Computed values

| crystal | space group | case | method | remark | result | expt. |
|---|---|---|---|---|---|---|
| Fe2Au6Ni | No. 12 | - | WC | - | density of states within about 0.2 eV of the Fermi level 0.760 states/eV per atom; spin polarisation near the Fermi level -59.39 %; largest spin moment on one atom 3.083 μB | - |
| In3GaS4Te2 | Cm | - | PET-OMat-S (machine-learned potential) | without LO-TO splitting | highest zone-center phonon 361 cm-1 | - |
| Sn8Ge7Si | No. 156 | +0.5% (11-20) biaxial strain | GGA-PBEsol | - | density of states within about 0.4 eV of the Fermi level 0.161 states/eV per atom; energy relative to the unstrained cell 0.356 meV/atom; mean in-plane stress, positive in tension 0.472 GPa | - |
| C10H5ClO3 | P-1 | - | r2SCAN+D3(BJ)-ATM | - | volume 10.8 Å³/atom | volume 10.99 Å³/atom (100 K, diffraction) |
| Ag2CuAl5 | No. 65 | - | rev-vdW-DF2 | - | density of states within about 0.2 eV of the Fermi level 0.328 states/eV per atom | - |
| Ag4InBi | No. 216 | - | HSE06 hybrid DFT | - | volume 21.2 Å³/atom | - |
| Ac2SiBr2 | No. 164 | - | TASK | - | electron effective mass 0.43 m_e | - |
| Al3PSeS2 | No. 8 | - | rev-vdW-DF2 | - | hole mass (harmonic mean over directions) 0.932 m_e | - |